First-principles data

Task: estimate the PBE+D3 result for Cl substituting for S in Sb2STe2 (space group R3m) (1 in 7) (remark: doubtful: it includes the strain energy of another functional's geometry).
Answer: substitution energy -0.4 eV

Q: What does PET-OMat-S+D3(BJ) (machine-learned potential) give for Bi1 Sb1 Te3 (space group R3m)?
A: The volume per atom is 33 A^3/atom.

Task: estimate the HSE06@PBE result for the (10-10) surface plane of 4H-SiC (space group P63mc) (5.3 Å film, hydrogen-capped).
Answer: computed minimum direct band gap 4.208 eV
As measured, bulk SiC (cubic, F-43m) has a smallest direct gap of 6.0 eV (300 K).

Task: estimate the DFT-PBEsol result for a substitutional Zn impurity at the Ga site (Zn_Ga) in a sheet of Ga1 Se1 (1 in 18) (remark: doubtful).
Answer: net μ_spin per cell 0.500 μ_B and maximum site-projected spin moment 0.048 μ_B

Task: estimate the GFN1-xTB (tight binding) result for In2Al2P3As (space group Pmm2).
Answer: volume per atom 24 A^3/atom

Q: What does DFT-PBEsol give for the (110) surface plane of chalcopyrite CuInS2 (3.9 Å film)?
A: The IP is 5.3 eV.
In experiments on CuInS2 (I-42d), the ionisation energy is 5.05 eV.

Q: What does MACE-MPA-0 (machine-learned potential) give for As1 O8 P1 Sc2 (space group I-4m2)?
A: The bulk modulus B0 is 141 GPa.

Q: What does PBE+SOC give for ordered Ta0.5Nb0.5Se4 (space group P422)?
A: The density of states N(E) averaged over approximately EF ± 0.4 eV is 0.261 states/eV per atom.

Task: estimate the SCAN result for spinel Ge3N4.
Answer: computed width of the largest electronic gap close to EF 2.196 eV and computed gap between the highest occupied and lowest unoccupied levels 2.196 eV

Q: What does rVV10 give for the (110) surface plane of B2 ScRh (13.5 Å film) (remark: doubtful)?
A: The surface energy per unit area is 1.8 J/m^2.

Task: estimate the AM05+U result for Fe1 La2 O6 Sc1 (space group R-3) (remark: not the ground state).
Answer: net spin moment 0.5 μB/atom

Q: What does DFT-PBE give for a substitutional S impurity at the N site (S_N) in delta-HfN (12.5% S)?
A: The lattice constant a is 4.641 angstrom, the ⟨d⟩ from the doped site to its 6 NNs is 2.482 angstrom and the change in average atomic volume is 6.248 %.

Q: What does vdW-DF-cx give for the (001) surface plane of Ni1 Pd1 (space group Pmmn) (5.4 Å film) (remark: doubtful: it includes the strain energy of another functional's geometry)?
A: The surface energy per unit area is 2.2 J/m^2.

Q: What does DFT-PBEsol give for Mo substituting for Nb in TiNbC2 (space group R-3m) (1 in 7)?
A: The density of states N(E) averaged over approximately EF ± 0.4 eV is 0.329 states/eV per atom.

Q: What does DFT-PBEsol give for the (11-20) surface plane of N-phase NaNbO3 (11.0 Å film)?
A: The IP is 6.5 eV.

Q: What does PET-OMat-S (machine-learned potential) give for a neutral Fe vacancy (V_Fe) in epsilon-FeSi (32-atom cell, Fe-rich)?
A: The defect formation enthalpy ΔHf is 1.4 eV.

Task: estimate the PBE+D3(BJ) result for As1 Cs3 I9 Sb1 (space group P3m1) (remark: doubtful: it includes the strain energy of another functional's geometry).
Answer: E_mix (ref. Cs3Sb2I9 and Cs3As2I9, both P-3m1) -1.018 meV per atom

Q: What does r2SCAN+D3(BJ) give for a 2D slab of Ga1 In2 Se3 (space group P1) (1 layer)?
A: The cleavage energy Ecl is 0.3 J/m^2.

Q: What does r2SCAN+D3(BJ) give for a 2D slab of CdI2-type MgI2 (2 layers)?
A: The IP is 6.7 eV.

Task: estimate the HSE06@PBE result for a 2D slab of orthorhombic GeSe (4 layers).
Answer: electron affinity 3.5 eV
In the lab, GeSe (Pnma) shows an electron affinity of 4.27 eV (ionisation energy less the band gap).

Q: What does MACE-MPA-0 (machine-learned potential) give for the (110) surface plane of Bi1 P2 Sn1 Sr2 (space group P4mm) (6.3 Å film)?
A: The surface energy per unit area is 0.3 J/m^2.

Q: What does DFT-PBE give for the (0001) surface plane of quartz (SiO2) (space group P3121) (12.7 Å film)?
A: The electron affinity is 4.7 eV.
When SiO2 (phase not stated) is measured, the electron affinity is 0.9 eV.

Task: estimate the DFT (LDA) result for Hf1 S8 Sn1 W2 (space group Pmm2) (remark: doubtful: the cell and its end members may not have kept one structure).
Answer: E_mix (ref. WSnS4 and WHfS4, both Pmma) 21.86 meV per atom

Task: estimate the DFT-PBEsol result for the (100) surface plane of ordered PdGe0.5Si0.5 (space group Pmn21) (3.4 Å film).
Answer: mean NN distance 2.328 angstrom, distance between the top and bottom atomic planes of the slab 2.409 angstrom and shortest interatomic contact 2.270 angstrom